Calculated properties

Task: estimate the optB88-vdW result for the (001) face of TiSi2-type titanium digermanide (6.5 Å film).
Answer: density of states within about 0.2 eV of the Fermi level 1.065 states/eV per atom

Q: What does PBEsol+D3(BJ) give for a neutral Bi-on-S antisite defect in Bi1 Cl2 Cu1 S1 (Cmcm, orthorhombic) (30-atom cell)?
A: The calculated widest gap near the Fermi level is 0.367 eV and the calculated gap between filled and empty levels is 0.000 eV.
As measured, undoped Bi1 Cl2 Cu1 S1 (Cmcm) has a band gap of 1.44 eV (polycrystal, optical transmission).

Task: estimate the PBE+D3(BJ) result for the (100) face of ordered Ga$_{0.6}$Al$_{0.4}$Sb (I$\bar{4}$m2, tetragonal) (8.8 Å film).
Answer: calculated smallest direct gap 0.693 eV
In experiments on Ga0.6Al0.4Sb (alloy, F-43m), the band gap is 1.16 eV (300 K, cast ingot, p-type 8.6e17 to 2.8e18 cm-3, optical).

Task: estimate the LDA result for Si incorporated on the Al sublattice in Al1 Ga2 N3 (I$\bar{4}$m2, tetragonal) (1 in 5).
Answer: calculated widest gap near the Fermi level 2.557 eV and calculated gap between filled and empty levels 0.000 eV
As measured, Al1 Ga2 N3 (alloy, P63mc) has a band gap of 4.09 eV (film, photoluminescence peak).

Q: What does LDA give for the (010) face of As1 Nb1 P1 Ta1 (Imm2, orthorhombic) (10.3 Å film)?
A: The density of states within about 0.2 eV of the Fermi level is 0.571 states/eV per atom.

Q: What does r²SCAN give for the (010) face of ordered In$_{0.8}$Al$_{0.2}$As (Cm, monoclinic) (8.6 Å film) (remark: doubtful: it includes the strain energy of another functional's geometry)?
A: The surface energy is 0.60 J/m2.

Q: What does PET-OMat-S (machine-learned potential) give for Cu3 Ni2 (R$\bar{3}$m, rhombohedral)?
A: The volume is 11.3 Å³/atom.

Q: What does GGA-PBE give for a neutral As vacancy (site 2 of 5) in Al5 As5 Ga1 P1 (Pm, monoclinic) (24-atom cell, from the pure elements)?
A: The formation energy is 3.77 eV.

Q: What does GGA-PBEsol give for the (100) face of Mg5 O6 Zn1 (C2/m, monoclinic) (12.7 Å film)?
A: The electron affinity is 1.88 eV.

Q: What does LDA give for a 2D form of ordered In$_{0.5}$Ga$_{0.5}$Se (P$\bar{3}$m1, trigonal) (2 layers)?
A: The ionization energy is 5.90 eV.

Q: What does PBE+D3(BJ) give for ordered SnS$_{1.5}$Se$_{0.5}$ (P2$_1$/m, monoclinic)?
A: The formation energy is -0.49 eV/atom.

Q: What does RPBE give for the (110) face of lithium metagermanate (Cmc2$_1$, orthorhombic) (9.5 Å film)?
A: The ionization energy is 5.52 eV.

Task: estimate the HSE06@PBE result for the (10-10) surface of In3AlGa2P3As3 (P31m) (6.2 Å film).
Answer: ionization energy 5.71 eV

Q: What does GGA-PBE give for a neutral O vacancy in ordered Ge$_{0.5}$Si$_{0.5}$O$_2$ (I$\bar{4}$, tetragonal) (30-atom cell, from the pure elements)?
A: The formation energy is 3.75 eV.

Task: estimate the GGA-PBE result for the (010) surface of TaNbP2 (Imm2) (8.4 Å film).
Answer: mean distance to the nearest neighbour 2.474 Å, distance between the film's outermost nuclei 6.714 Å and shortest distance between two atoms 2.383 Å

Q: What does MS2 give for Bi2 V3 (R$\bar{3}$m, rhombohedral) (remark: doubtful: it includes the strain energy of another functional's geometry)?
A: The formation energy is 0.04 eV/atom.

Q: What does GGA-PBE give for the (001) surface of InAlO3 (C2/m) (11.7 Å film)?
A: The calculated smallest direct gap is 0.935 eV.

Q: What does GGA-PBEsol give for In1 P3 Sb2 (P$\bar{6}$m2, hexagonal) (remark: doubtful)?
A: The density of states within about 0.2 eV of the Fermi level is 0.348 states/eV per atom.

Task: estimate the PBE+D3(BJ) result for a 2D form of ordered W$_{0.5}$Mo$_{0.5}$Te$_2$ (Cm, monoclinic) (2 layers).
Answer: cleavage energy 0.61 J/m2

Q: What does PW91 give for a neutral Ge-on-Hf antisite defect (site 2 of 2) in Ge1 Hf2 O8 Si1 (I$\bar{4}$, tetragonal) (24-atom cell, from the pure elements) (remark: doubtful: it includes the strain energy of another functional's geometry)?
A: The formation energy is 7.82 eV.

Task: estimate the LAK result for Hg substituting for Cd in zinc-blende CdTe (F-43m) (1 in 16).
Answer: calculated widest gap near the Fermi level 1.187 eV and calculated gap between filled and empty levels 1.187 eV
When undoped CdTe (zincblende, F-43m) is measured, the band gap is 1.43 eV (298 K).

Q: What does GGA-PBEsol give for P2 Se3 Y4 (P$\bar{4}$3m, cubic) (remark: doubtful: it includes the strain energy of another functional's geometry)?
A: The formation energy is -1.17 eV/atom.

Task: estimate the WC result for a neutral F vacancy in gallium trifluoride (R$\bar{3}$c, rhombohedral) (32-atom cell, F-rich) (remark: doubtful: it includes the strain energy of another functional's geometry).
Answer: formation energy 5.35 eV

Q: What does GGA-PBEsol give for the neutral N self-interstitial in ordered Hf$_{0.6}$Zr$_{0.4}$N (C2/m, monoclinic) (30-atom cell) (remark: doubtful: it relaxed to a cell whose proportions differ from the given one's by over 8%)?
A: The density of states within about 0.4 eV of the Fermi level is 0.257 states/eV per atom.